| crystal | symmetry | case | method | remark | result | experimental value |
|---|---|---|---|---|---|---|
| IrGe | R3̄m, No. 166 | - | TM | doubtful: it includes the strain energy of another functional's geometry | formation energy -0.06 eV per atom | IrGe (Pnma): formation enthalpy -66.2 kJ/mol (by direct synthesis calorimetry) |
| Pb₄SbBiO | I4mm, No. 107 | - | HSE | - | volume per atom 29.1 Å³/atom | - |
| AlGaIn₂Sb₄ | P4̄m2, No. 115 | - | PET-OMat-S+D3(BJ) (machine-learned potential) | - | volume per atom 31.9 Å³/atom | - |
| TiSi₂C₃ | I4̄m2, No. 119 | - | r²SCAN | - | volume per atom 11.3 Å³/atom | - |
| Ti₂NP | P6₃/mmc, No. 194 | - | MS2 | - | near-Fermi-level density of states (DOS, window half-width ≈ 0.2 eV) 0.256 states/eV per atom | - |
| Cs2KRbAu2P2 | Pm | - | AM05 | - | volume per atom 32.3 Å³/atom | - |
| ScHfZr3 | Cm | +2.4% biaxial strain in the (001) plane, other dimensions held | r²SCAN+rVV10+SOC | - | near-Fermi-level density of states (DOS, window half-width ≈ 0.2 eV) 1.475 states/eV per atom | - |
| DyCoSi3 | I4mm | on the lattice of DyIrSi3 | GGA-PBEsol | - | near-Fermi-level density of states (DOS, window half-width ≈ 0.2 eV) 1.724 states/eV per atom; spin polarization around the Fermi energy -82.31 %; maximum spin magnetic moment on a single atom 4.665 μ_B | - |
| In₂V₃TiHf₂C₂ | Fmmm, No. 69 | - | SevenNet-0 (machine-learned potential) | - | Hill shear modulus 58.70 GPa; Hill-averaged Young's modulus 159.3 GPa; max. Γ phonon freq. (computed cell) 699.7 cm⁻¹; Poisson's ratio (Hill) 0.357; longitudinal wave speed c_L in a polycrystal 5.463 km s⁻¹; polycrystalline transverse sound velocity 2.578 km s⁻¹ | - |
| Mg₂BaP₂O₈ | P3̄, No. 147 | - | HSE | - | lowest optical-branch frequency at the BZ center (negative for an imaginary mode) 74.64 cm⁻¹ | - |
| Sn₂CuNiCo | P3m1, No. 156 | -1% (112̄0) biaxial strain | r²SCAN | without LO-TO splitting | highest phonon wavenumber at q = 0 (without LO–TO splitting) 272 cm⁻¹ | - |
| indium nitride (InN) | P6̄m2, No. 187 | - | r²SCAN+rVV10 | - | volume per atom 12.9 Å³/atom | InN (P63mc): volume 15.39 Å³/atom (diffraction) |
| CdB₂GeO₆ | R3̄, No. 148 | - | DFT-LDA | - | lowest optical-branch frequency at the BZ center (negative for an imaginary mode) 146.5 cm⁻¹ | - |
| ordered RbI₀.₅Cl₀.₅ | Amm2, No. 38 | - | PET-OMAD-S (machine-learned potential) | - | bulk modulus B_0 12 GPa | - |
| ordered Ba₀.₈Ca₀.₂Te | R3̄m, No. 166 | - | r²SCAN | without LO-TO splitting | highest phonon wavenumber at q = 0 (without LO–TO splitting) 185 cm⁻¹ | - |
| CdAg₂SiSeTe₃ | Cm, No. 8 | -2.4% (100) biaxial strain | PET-OMat-S (machine-learned potential) | without LO-TO splitting | highest phonon wavenumber at q = 0 (without LO–TO splitting) 366 cm⁻¹ | - |